DFT results

AgCr2O7 (#63) by r2SCAN+U => largest local moment 0.44 μB, magnetisation μ_0M 0.00 T, E(lowest non-FM order) − E(FM) -6 meV per magnetic atom
CuMn4Ge3O12 (P1) by r2SCAN (remark: the magnetic order is undecided) => largest local moment 4.06 μB, magnetisation μ_0M 0.16 T, spin polarization ratio at the Fermi energy (absolute value) 6 %, E(lowest non-FM order) − E(FM) -59 meV per magnetic atom
AsFeO4 (#109) by r2SCAN+rVV10 => largest local moment 3.81 μB, magnetisation μ_0M 0.00 T, E(lowest non-FM order) − E(FM) -144 meV per magnetic atom [experimental value: AsFeO4 (P21/c): ordered moment 4.01 μB (for Fe, 4.2 K, time-of-flight neutron powder diffraction)]
Cr3O12TiV2 (#1) by r2SCAN+U => largest local moment 2.25 μB, magnetisation μ_0M 0.52 T, E(lowest non-FM order) − E(FM) 3 meV per magnetic atom
FeO(OH) (I41md) by r2SCAN+U => largest local moment 3.88 μB, magnetisation μ_0M 0.00 T, E(lowest non-FM order) − E(FM) -75 meV per magnetic atom [experimental value: FeO(OH) (goethite, Pnma): ordered moment 3.8 μB (for Fe), saturation magnetisation 0.0025 T (weak parasitic ferromagnetism, approximate)]
monoclinic NiO3Y by r2SCAN+U => largest local moment 1.48 μB, magnetisation μ_0M 0.22 T, E(lowest non-FM order) − E(FM) 29 meV per magnetic atom [experimental value: ordered moment 0.7 μB (monoclinic perovskite, for Ni, Ni4+ site of charge-disproportionated structure)]
CsCoF4 (P4/mmm) by r2SCAN => largest local moment 3.01 μB, magnetisation μ_0M 0.00 T, E(lowest non-FM order) − E(FM) -163 meV per magnetic atom
Co2PaSi2 (#139) by PBE => largest local moment 0.62 μB, magnetisation μ_0M 0.19 T, spin polarization ratio at the Fermi energy (absolute value) 28 %, E(lowest non-FM order) − E(FM) 8 meV per magnetic atom
Cr3LiO8 (#146) by r2SCAN (remark: the magnetic order is undecided) => largest local moment 2.27 μB, magnetisation μ_0M 0.23 T, E(lowest non-FM order) − E(FM) 0.0 meV per magnetic atom
Co6H (R-3m) by r2SCAN => largest local moment 1.99 μB, magnetisation μ_0M 1.87 T, spin polarization ratio at the Fermi energy (absolute value) 69 %, E(lowest non-FM order) − E(FM) 20 meV per magnetic atom
AlCr2O8W (#44) by PBE+U => largest local moment 2.32 μB, magnetisation μ_0M 0.47 T, E(lowest non-FM order) − E(FM) 5 meV per magnetic atom
Fe2O7Sr4 (#12) by r2SCAN => largest local moment 3.54 μB, magnetisation μ_0M 0.00 T, E(lowest non-FM order) − E(FM) -328 meV per magnetic atom
Mn3Te4Zn (#121) by r2SCAN => largest local moment 4.40 μB
FeGaRh2 (#139) by r2SCAN => largest local moment 3.41 μB, magnetisation μ_0M 0.98 T, spin polarization ratio at the Fermi energy (absolute value) 49 %, E(lowest non-FM order) − E(FM) 41 meV per magnetic atom
wolframite-type FeO4V by r2SCAN+U => largest local moment 3.91 μB, magnetisation μ_0M 0.00 T, E(lowest non-FM order) − E(FM) -28 meV per magnetic atom [experimental value: FeO4V (P-1): ordered moment 4.51 μB (for Fe, the largest of three sites, along the ellipse's major axis, at 2 K, by neutron diffraction)]
Mn3Co2RhAs3 (Amm2) by r2SCAN => largest local moment 3.80 μB, magnetisation μ_0M 0.91 T, spin polarization ratio at the Fermi energy (absolute value) 22 %, E(lowest non-FM order) − E(FM) 11 meV per magnetic atom